Computed values

| Compound | Space group | observed | Functional | Atomic volume [A^3/atom] |
|---|---|---|---|---|
| BiMnSbO6 | P42nm | - | r²SCAN+U | 12.4 |
| CsAlF4 | I4/mcm | CsAlF4 (P-62m): volume = 16.12 Å³/atom (diffraction) | DFT-r2SCAN | 15.6 |
| monoclinic TlMoF6 | No. 12 | - | r²SCAN+U | 16.6 |
| tetragonal HfZnIn2 | No. 123 | - | DFT-r2SCAN | 19.7 |